First-principles data

Compound & Symmetry & Case & lab value & Theory & Result \\
\hline
SrCuP & P63/mmc & neutral Cu interstitial, 24-atom cell & - & GGA-PBEsol & density of electronic states g(E) within roughly 0.4 eV on either side of the Fermi level 0.233 states/eV per atom \\
RuNiAl4 & R-3m, #166 & - & - & GGA-PBEsol & density of electronic states g(E) within roughly 0.4 eV on either side of the Fermi level 0.492 states/eV per atom \\
TaWO4 & Cmmm & Cl substituting for O (next to 1 Ta and 2 W), 25% Cl & - & LDA (VWN) & density of electronic states g(E) within roughly 0.4 eV on either side of the Fermi level 0.395 states/eV per atom \\
ZrFe6Ge6 & P6/mmm & - & ordered moment = 1.96 μB (for Fe, 2 K, powder neutron diffraction) & LDA & density of electronic states g(E) within roughly 0.4 eV on either side of the Fermi level 1.039 states/eV per atom; spin polarization ratio near the Fermi energy -43.25 %; highest spin magnetic moment among all atomic sites 1.202 μ_B \\